Crystal, Symmetry, Case, measured, Method, Remark, Result
PbSn4S5, I4/mmm, -, -, PET-OMAD-S (machine-learned potential), -, G_H 25.15 GPa; Hill-averaged Young's modulus 66.15 GPa; elastic constant C11 93.69 GPa; elastic constant C12 69.86 GPa; elastic constant C13 15.61 GPa; elastic constant C33 147.0 GPa
Ge5SiN8, I-4, -2.4% biaxial strain in the (001) plane, -, PBEsol, -, lattice parameter along the a axis 6.607 Å; unit cell dimension c 6.900 Å; density 5.549 g/cm³; average nearest-neighbor distance ⟨d_NN⟩ 1.798 Å; d_min(N–first shell) 1.751 Å; maximum first-shell N–neighbour separation r_max 1.852 Å
MgSbF5, P21/c, "+1.6% biaxial strain in the (010) plane, other dimensions held", -, PBE, -, m_e* 0.92 mₑ
ZrHf2C3, P-3m1, -, -, PBEsol, -, ΔE_f -1.00 eV/atom
MnFe6Co, P4/mmm, "P4/mmm configuration, 100% heteroatomic pairs", -, r2SCAN+rVV10, -, DOS within ~0.4 eV of E_F 0.725 states/eV per atom; DOS spin polarization near E_F -43.75 %; largest local spin magnetic moment μ_spin 3.057 Bohr magnetons
WSe3 (tungsten triselenide), P6/mmm, -, -, revPBE, doubtful: it includes the strain energy of another functional's geometry, ΔE_f 0.23 eV/atom
SnSi2Ge3, P3m1, -, -, PET-OMat-S (machine-learned potential), -, K_0 59 GPa
InGaS3, C2/m, +2% biaxial strain in the (100) plane, -, PET-OMat-S (machine-learned potential), -, volume per atom 22.7 Å^3/atom
Sc2SeTe2, P-6m2, +1% biaxial strain in the (0001) plane, -, PET-OMAD-S (machine-learned potential), -, volume per atom 30.0 Å^3/atom
CdCuO2, R3m, +1% uniaxial deformation along [0001], -, WC, -, calculated bandgap 0.00 eV
BiSbTe3, -, two-dimensional crystal, -, PBE, -, lattice parameter along the a axis 4.374 Å; average nearest-neighbor distance ⟨d_NN⟩ 3.081 Å; thickness between the outermost atoms 7.487 Å
HgTe, F-43m, -, "HgTe (zinc blende, F-43m): highest zone-centre phonon = 116 cm⁻¹ (film, 1.5 K, resonant Raman scattering)", PET-OMat-S (machine-learned potential), without LO-TO splitting, highest-frequency Γ mode without LO–TO splitting 102 cm^-1